Simulation summary

SnGe5Se2Te4 (Cm), -2% uniaxial strain along [001] by DFT (PBE) -> a 14.17 Å, cell parameter along the b axis 4.176 Å, c 11.85 Å, crystal density 5.928 g/cm^3, mean nearest-neighbour distance 2.778 Å, shortest Sn–neighbor distance in the first coordination shell 2.831 Å
cubic antiperovskite Ca3PbO, +2% uniaxial strain along [110] by DFT (PBEsol) -> energy relative to the unstrained structure 2.936 meV per atom, uniaxial stress σ (positive in tension) 2.154 GPa
ordered Cd0.25Hg0.25Mg0.5Se (Pmm2) by PET-OMAD-S (machine-learned potential) -> bulk elastic modulus 48 GPa
Ga3InAlN5 (Cm) by mBJ -> average electron effective mass 0.32 m₀
Co2Al5 (C2/m), +0.8% biaxial strain in the (100) plane by rev-vdW-DF2 -> average DOS within approximately ±0.2 eV of the Fermi level 0.416 states/eV per atom
M'-YTaO4 (P2/c), +3% biaxial strain in the (100) plane by PBE0@PBE -> calculated lowest direct band-gap energy E_dir 6.998 eV [measured: unstrained YTaO4 (C2/c): band gap 5.0 eV (transmittance)]
Cr2MoO9 (P4/mmm) by CHGNet 0.3.0 (machine-learned potential) -> lowest optical phonon frequency at Γ (imaginary shown as negative) -375.1 1/cm
NbTi2VS8 (P2/m) by DFT (PBEsol) -> total magnetic moment per atom 0.09 μB/atom
zinc telluride (ZnTe) (P63mc), at 2 GPa by DFT (PBEsol) -> volume change -3.554 %
Ta2WGe6 (C222), -4.5% uniaxial strain along [100], other dimensions held by WC+SOC -> average DOS within approximately ±0.2 eV of the Fermi level 0.312 states/eV per atom
PtSe2, sheet, -2% biaxial strain in its plane by RPBE -> conduction band minimum below the vacuum level 4.18 eV
gallium(III) telluride (Ga2Te3), 2D sheet by DFT (PBE) -> average DOS within approximately ±0.2 eV of the Fermi level 0.448 states/eV per atom